First-principles data

TiTa$_5$Al$_2$C$_4$ in P3m1 / LDA / atomic volume 12.8 Å³ per atom
Fe in I4/mmm, -1.2% uniaxial strain along [001] / EAM (force field) / atomic volume 11.7 Å³ per atom; vs measured: unstrained Fe (Im-3m): volume = 11.64 Å³/atom (10 K, diffraction)
La$_2$RuVO$_6$ in P4/mmm, at 5 GPa / PBE / atomic volume 12.0 Å³ per atom
SrMn$_9$Ge$_2$ in I4$_1$/amd / PBE / atomic volume 13.7 Å³ per atom
2H Cu$_3$Al martensite, -1% biaxial strain in the (001) plane / r²SCAN / atomic volume 11.9 Å³ per atom
ScSbGa$_4$Al$_2$N$_8$ in I$\bar{4}$m2 / PBE / atomic volume 12.7 Å³ per atom
cubic LaCoO$_3$ in Pm$\bar{3}$m, at 3 GPa / PBEsol / atomic volume 10.6 Å³ per atom; vs measured: LaCoO3 (Pm-3m) at ambient pressure: volume = 11.15 Å³/atom (diffraction)
SiIn in I-4m2, at 1.5 GPa / PBEsol / atomic volume 20.2 Å³ per atom
TaVO$_5$ in P2$_1$/m / PBE / atomic volume 13.1 Å³ per atom; vs measured: TaVO5 (Pnma): volume = 16.19 Å³/atom (diffraction)
BeCe2As2Te in P-6m2 / PBEsol / atomic volume 30.8 Å³ per atom
SrCd$_2$As$_2$ in P$\bar{3}$m1 / MACE-MPA-0 (machine-learned potential) / atomic volume 26.5 Å³ per atom
2H-CuAlO2 in P63/mmc, +2.4% biaxial strain in the (0001) plane / PBEsol / atomic volume 10.3 Å³ per atom; vs measured: unstrained CuAlO2 (P63/mmc): volume = 9.99 Å³/atom (diffraction)
Al$_3$PAs$_2$ in C222$_1$ / GFN1-xTB (tight binding) / atomic volume 21.5 Å³ per atom
Ti6SeS5 in P-6m2, +1.5% biaxial strain in the (0001) plane / PBEsol / atomic volume 14.9 Å³ per atom
Mg$_3$ZnSe$_4$ in Cm / PBE / atomic volume 26.1 Å³ per atom
wurtzite AlSb, +2.4% biaxial strain in the (11-20) plane / MACE-MPA-0 (machine-learned potential) / atomic volume 30.8 Å³ per atom; vs measured: unstrained AlSb (F-43m): volume = 28.86 Å³/atom (diffraction)
Sn$_4$GeSe$_{10}$ in P$\bar{3}$m1, +2.4% uniaxial strain along [1-100] / PBE+D3(BJ) / atomic volume 25.0 Å³ per atom
GaAl3N2As2 in R3m / PBEsol / atomic volume 15.9 Å³ per atom
NaPO$_3$ in R$\bar{3}$c, -1.5% biaxial strain in the (0001) plane / PBE / atomic volume 14.3 Å³ per atom; vs measured: unstrained NaPO3 (P21/c): volume = 13.12 Å³/atom (diffraction)
In$_3$ScAl$_2$N$_6$ in P31m / PET-MAD-S 1.6 (machine-learned potential) / atomic volume 13.5 Å³ per atom
Hf3TeSSe4 in Cm / PET-OMat-S (machine-learned potential) (remark: doubtful: it relaxed to a cell whose proportions differ from the given one's by over 8%) / atomic volume 30.0 Å³ per atom
LaNi$_2$BiSi in I4mm / PET-OMat-S (machine-learned potential) / atomic volume 19.5 Å³ per atom
L12 MnNi$_3$ / PBEsol / atomic volume 10.8 Å³ per atom; vs measured: volume = 11.60 Å³/atom (diffraction)
CdAl$_2$CSi in P3m1, at 3 GPa / r²SCAN / atomic volume 16.8 Å³ per atom